DFT results

| crystal | symmetry | system | method | remark | calculated bandgap [eV] | experiment |
|---|---|---|---|---|---|---|
| Ti2Se3 | R-3m | -1% uniaxial strain along [11-20] | HISS | - | 0.0 | - |
| Pt4CuAl5 | P4/mmm | - | BLYP | - | 0.0 | - |
| BaWN3 | C2/m | - | DFT-HSE06 | - | 2.0 | - |
| Mg3Cd3S4Se2 | P3m1 | (0001) biaxial strain, ε∥ = +3%, ε⊥ = 0 | DFT-HSE06 | - | 2.3 | - |
| MnAg3 | P4/nmm | - | DFT-PBEsol | - | 0.0 | - |
| Nb2Mo5 | I4/mmm | - | HSE12s | - | 0.0 | - |
| monoclinic Nb12WO33 | - | - | DFT (LDA) | - | 1.9 | - |
| Ba2AuN | Cmcm | ε_biax = -2% in the (001) plane | DFT-r2SCAN | doubtful: the gap is so narrow that the bands may be crossed or inverted | 0.1 | - |
| Zn2Y | Fd-3m | - | SCAN | - | 0.0 | - |
| SnBr2 | Pnma | - | Hartree-Fock | - | 8.6 | band gap 3.4 eV (powder, 300 K, diffuse reflectance) |
| Zr3V3Ir2 | Pmm2 | - | DFT (LDA) | - | 0.0 | - |
| Hf3NbCN2 | Imm2 | -0.5% [001] uniaxial strain | SOGGA11 | - | 0.0 | - |
| Ta4NbGa3 | I4/mmm | - | N12-SX | - | 0.0 | - |
| CaFe2Si2 | I4/mmm | -1% uniaxial strain along [001] | DFT-HSE06 | - | 0.0 | - |
| CdZn3O4 | P-4m2 | -2.25% biaxial strain in the (001) plane, other dimensions held | WC | - | 0.2 | CdZn3O4 (alloy, P63mc): band gap 2.46 eV (film, near-band-edge luminescence) |
| BaSrH2Br4 | Pm | - | DFT (LDA) | - | 4.5 | - |
| Al6PSb5 | Pmmm | at 1.5 GPa | BEEF-vdW | - | 0.0 | - |
| Cd4SSe3 | P4/mmm | - | WC | - | 0.0 | - |
| Tl2Cu2ZrSe4 | C2/m | ε_biax = -0.5% in the (001) plane | DFT-HSE06 | - | 0.9 | - |
| CrMoAs2 | Pmc2_1 | - | DFT-HSE06 | - | 0.0 | - |
| TiCr2AlC2 | P6_3/mmc | at 10 GPa | PBEsol+DMFT | - | 0.0 | - |
| Sc4As2Se3 | C2/m | - | SG4 | - | 0.0 | - |
| alpha-Zn3P2 | P4_2/nmc | +2.4% [001] uniaxial strain | mBJ | - | 1.3 | unstrained Zn3P2 (tetragonal, P42/nmc): band gap 1.5 eV (direct) |
| C22H12S2 | P2_1 | at 2 GPa | SCC-DFTB+LJ (tight binding) | - | 1.7 | - |